Measurements on SrTe (Fm-3m) find a bulk modulus of 40 GPa (powder, high-pressure X-ray diffraction). We ran AFQMC on B2 strontium telluride and found that its bulk modulus is 41 GPa. When BeAu$_{2}$I$_{3}$Br (space group Cm) is calculated with r2SCAN (remark: doubtful: this method may have relaxed the cell to another structure than the given one), the volume is 34 Å³/atom. We ran HSE06 on Y2In2AlN5 (space group R-3m) and found that its calculated band gap is 2.5 eV. Experiment gives unstrained GeO2 (P42/mnm) a volume of 9.26 Å³/atom (diffraction). When rutile GeO2 (space group P42/mnm) (-2.25% biaxial strain in the (110) plane) is calculated with OFR2, the volume is 9 Å³/atom. When K2Li2MgZnTe4 (space group Cm) is calculated with PBEsol (remark: doubtful), the mean electronic relative permittivity is 5.546 and the long-wavelength refractive index (mean over directions) is 2.355. When BaCa$_{3}$CdTe$_{5}$ (space group Cm) is calculated with r2SCAN, the lowest optical phonon at the zone centre (negative if imaginary) is 33.12 cm⁻¹. When RbNaMgSe$_{2}$ (space group I$\bar{4}$m2) is calculated with PET-OMat-S (machine-learned potential), the shear modulus (Hill average) is 6.92 GPa, the Young's modulus (Hill average) is 18.47 GPa, the elastic constant C11 is 48.25 GPa, the elastic constant C12 is 8.16 GPa, the elastic constant C13 is 6.49 GPa and the elastic constant C33 is 31.67 GPa. In experiments on unstrained AlP (F-43m), the electronic permittivity is 7.56. In experiments on unstrained AlP (zincblende, F-43m), the refractive index is 3 (at 500 nm). When B3 aluminum phosphide (strained +4.5% in shear between [110] and [001]) is calculated with PBEsol, the lowest optical phonon at the zone centre (negative if imaginary) is 428.2 cm⁻¹, the mean electronic relative permittivity is 8.360 and the long-wavelength refractive index (mean over directions) is 2.891. When Ca (Fm-3m) is measured, the volume is 43.63 Å³/atom (299 K, diffraction). We ran PET-OMAD-S (machine-learned potential) on hcp Ca (space group P63/mmc) and found that its volume is 41 Å³/atom. We ran r2SCAN on CsAlSi (space group P6$_{3}$/mmc) (remark: without LO-TO splitting) and found that its highest zone-center phonon is 436 cm-1. When Sc2TeS2 (space group Cc) is calculated with PET-OMAD-S (machine-learned potential), the bulk modulus is 53 GPa. When SrCdBiF (space group P4/nmm) is calculated with PET-OMat-S (machine-learned potential), the lowest optical phonon at the zone centre (negative if imaginary) is 42.77 cm⁻¹.